First-principles data

At the hybrid DFT (HSE06) level, Rb2InBr5 (space group P4/mmm) shows a ΔHf of -1.49 eV/atom.

According to r²SCAN+D3(BJ), ordered PtS1.5Te0.5 (space group P3m1) (biaxial ε∥ = -1.5%, (0001) plane) has a lattice parameter along the a axis of 3.614 angstrom, a lattice parameter c of 10.64 angstrom, a density of 8.469 g/cm³, a mean NN distance of 2.446 angstrom, a shortest Te–neighbor distance in the first coordination shell of 2.601 angstrom and a d_max from Te to its first coordination shell of 2.601 angstrom.

At the DFT (r2SCAN) level, ZrMoV4 (space group F-43m) shows a cell volume per atom of 15.2 Å³/atom.

According to r²SCAN+rVV10, AgCu2AlO4 (space group I-42m) has a ΔHf of -1.34 eV/atom.

According to MACE-MPA-0 (machine-learned potential), BeCuAgSiS4 (space group I-4) has a cell volume per atom of 18.2 Å³/atom.

At the DFT (r2SCAN) level, Ga3Bi3TeSe5 (space group Cm) shows a highest Γ-point phonon frequency of the simulation cell of 144.0 cm-1 and a formation energy referenced to the R-3m phases of GaBiTe2 and GaBiSe2 of 5.864 meV/atom.

At the DFT (r2SCAN) level, NbRhGe (space group F-43m) (+0.5% uniaxial strain along [110]) shows a strain energy of 0.266 meV/atom and an axial stress under uniaxial loading (tensile positive) of 1.072 GPa.

At the hybrid DFT (HSE06) level, NaScOsH6 (space group F-43m) shows a bulk modulus K of 82 GPa.

At the DFT (r2SCAN) level, Ni2CuAl (space group I4/mmm) shows a density of states N(E) averaged over approximately EF ± 0.2 eV of 0.307 states/eV per atom, a Fermi velocity averaged over the Fermi surface of 7.070 10⁵ m/s, an intraband plasma frequency ωp (isotropic average) of 6.154 eV, a bare in-plane plasma frequency ωp,ab of 5.114 eV, a ħω_p,c of 7.831 eV and a bulk resistivity × MFP, directional mean of 9.791 10⁻¹⁶ Ω m².

At the PET-OMat-S (machine-learned potential) level, FeCu2Ga4 (space group I4/mmm) shows a ΔHf of -0.07 eV/atom.

At the DFT (PBEsol) level, YGaN2 (space group P3m1) shows an elastic modulus C33 of 180.8 GPa, an elastic modulus C44 of 29.98 GPa, a Poisson's ratio (Voigt–Reuss–Hill average) of 0.368, a polycrystalline longitudinal sound velocity of 5.801 km s⁻¹, a transverse acoustic velocity vT in polycrystalline form of 2.652 km s⁻¹ and a θD from the mean sound velocity of 364.1 K.

At the DFT (PBEsol) level, Ba2SrPbS4 (space group P2/m) shows a GH of 27.94 GPa, an E_VRH of 70.90 GPa, a Poisson's ratio (Voigt–Reuss–Hill average) of 0.269, a polycrystalline longitudinal sound velocity of 4.197 km s⁻¹ and a transverse acoustic velocity vT in polycrystalline form of 2.360 km s⁻¹.

At the DFT (PBEsol) level, MgPd2Ga (space group P4/mmm) shows a cell volume per atom of 14.9 Å³/atom.

According to WC, AgCuHgSnS4 (space group I-4) has a cell volume per atom of 22.7 Å³/atom.

According to rSCAN, lead(II) oxide (space group P213) has a calculated minimum direct band gap of 2.657 eV. As measured, PbO (P4/nmm) has a smallest direct gap of 2.84 eV (300 K, optical absorption).

At the DFT (PBEsol) level, Mg2CdZnSe3S (space group Amm2) shows a directional harmonic mean hole mass ⟨1/mh*⟩⁻¹ of 0.368 m₀, a GH of 17.84 GPa, an E_VRH of 48.26 GPa, a highest Γ-point phonon frequency of the simulation cell of 340.7 cm-1, a formation energy referenced to the Amm2 phases of Mg2CdZnSe4 and Mg2CdZnS4 of -3.244 meV/atom and a Poisson's ratio (Voigt–Reuss–Hill average) of 0.352.

At the hybrid DFT (HSE06) level, NaLiMgS2 (space group P3m1) shows a calculated minimum direct band gap of 3.994 eV.

At the PET-OMat-S (machine-learned potential) level, NbAu4 (space group I4/m) (-0.8% strain applied along the [001] axis) shows a cell volume per atom of 17.8 Å³/atom.

According to r²SCAN+rVV10, CuNiGe3O8 (space group Cm) (-0.75% biaxial strain in the (100) plane) has a calculated band-gap energy of 1.14 eV.

At the MACE-MPA-0 (machine-learned potential) level, SiPtO4 (space group P2/m) (remark: doubtful) shows a bulk modulus K of 249 GPa.

At the DFT (r2SCAN) level, ScCu2Sn3 (space group P6/mmm) shows a lowest zone-centre optic mode frequency (negative when imaginary) of -88.41 cm-1.

According to DFT (r2SCAN), TlIn3Br4 (space group Cmmm) (remark: doubtful) has a me* of 0.29 m₀.

According to PBEsol+DMFT, YFe2Ga2C (space group P4/mmm) (biaxial ε∥ = +1.5%, (001) plane) has a largest long-lived d-shell local moment in the paramagnetic state of 0.564 μ_B, a highest instantaneous on-site magnetic moment of the d electrons of 1.828 μ_B and a mass enhancement factor of 1.548.

According to hybrid DFT (HSE06), Ag2ZnIn (space group Cmmm) has a calculated band-gap energy of 0.00 eV.

According to DFT (PBEsol), Ga4In2N2Sb3As (space group P1) has a bulk modulus K of 71 GPa.

According to r²SCAN+rVV10, Pb3Bi2S6 (space group R-3m) (using the Pb3Bi2Se6 cell parameters) has a calculated minimum direct band gap of 0.937 eV.

At the DFT (r2SCAN) level, ordered ZrIn0.5Al0.5 (space group P4/mmm) (biaxial ε∥ = -0.5%, (100) plane) shows a cell volume per atom of 20.4 Å³/atom.

According to PET-OMat-S (machine-learned potential), Zr2As (space group I4/mmm) has a bulk modulus K of 120 GPa.

According to DFT (PBEsol), TiVP (space group Pmmn) has a density of states N(E) averaged over approximately EF ± 0.2 eV of 0.639 states/eV per atom, a GH of 82.47 GPa, an E_VRH of 216.9 GPa, an intraband plasma frequency ωp (isotropic average) of 3.766 eV, a bulk resistivity × MFP, directional mean of 12.01 10⁻¹⁶ Ω m² and a Poisson's ratio (Voigt–Reuss–Hill average) of 0.315.

According to HISS, K2Li2SnTe4 (space group Fmm2) (biaxial ε∥ = +1.2%, (001) plane) has a calculated band-gap energy of 2.04 eV.

According to DFT (PBEsol), Nd3SiN (space group Pm-3m) has a bulk modulus K of 74 GPa.

At the DFT (r2SCAN) level, Rb2VCl3F (space group Immm) (+1.6% uniaxial strain along [001]) (remark: not the ground state) shows a largest on-site spin moment of 2.407 μ_B, a strain energy of 0.918 meV/atom and an axial stress under uniaxial loading (tensile positive) of 0.706 GPa.